Computed values

Crystal, Space group, Case, experiment, Theory, Remark, net magnetic moment μ [μB per atom]
Ni3CoRb4F12, R-3m, -, -, PBE+U, -, 0.15
MnTe, P63/mmc, +1.2% biaxial strain in the (0001) plane, -, DFT-PBEsol, -, 0.00
ReMo3S8, P-6m2, +3% biaxial strain in the (0001) plane, -, DFT-PBE, -, 0.03
Hg2V2Sr, C2/m, -, -, DFT-PBE, -, 0.04
MgGe2TiTe5, P3m1, +0.75% shear strain between [1-100] and [0001], -, LAK, -, 0.03
MnPS3, C2/m, -1.6% biaxial strain in the (001) plane, -, DFT (LDA), -, 0.00
Fe3Cr5O14, P31m, -, -, PBE+U, -, 0.91
FeNi, R-3m, -, "Fe0.5Ni0.5 (alloy, Fm-3m): saturation moment per atom = 1.69 μB (experimental value quoted from Swartzendruber et al.)", AM05, -, 1.61
MnMg4O5, R-3m, +1.6% uniaxial strain along [0001], -, MS2, -, 0.50
NaMnAsO4, Pnma, -, -, PBE+U, -, 0.00
Fe4CrSb10, P2/m, -, -, DFT-PBE, -, 0.38
GdN, Fm-3m, at 8 GPa, GdN (Fm-3m) at ambient pressure: saturation moment per atom = 3.5 μB, DFT (r2SCAN), -, 3.50
TiCrCN, P4/mmm, -3% uniaxial strain along [100], -, DFT (r2SCAN), not the ground state, 0.70
kappa-AlFe3C, -, -, -, DFT-PBEsol, -, 0.59
MnTiSr2O6, P4/mmm, +1% uniaxial strain along [100], -, DFT (LDA), not the ground state, 0.30
V2CuLiO4, Imma, -, -, PBE+U, -, 0.07